At the G₀W₀@r2SCAN level, palmierite-type barium phosphate (atoms: as cut) shows a theoretical band gap by G0W0 of 8.28 eV.
Experimentally, Pr2O2Te (I4/mmm) has an optical gap of 2.6 eV (roughly, at an unstated temperature, from a diffuse-reflectance Tauc plot, on a powder). At the G₀W₀@r2SCAN level, praseodymium oxytelluride in I4/mmm, tetragonal (remark: 4f levels left out) shows a theoretical band gap by G0W0 of 3.07 eV.
As measured, Al2O3 (R-3c) has a band gap of 8.7 eV (hR10, ceramic, >99% purity). At the G₀W₀@r2SCAN level, α-Al2O3 in R-3c shows a theoretical band gap by G0W0 of 9.70 eV.
In the lab, SiSe2 (phase not stated) shows a band gap of 2.4 eV. According to G₀W₀@r2SCAN, silicon diselenide in I-42d, tetragonal has a theoretical band gap by G0W0 of 3.90 eV.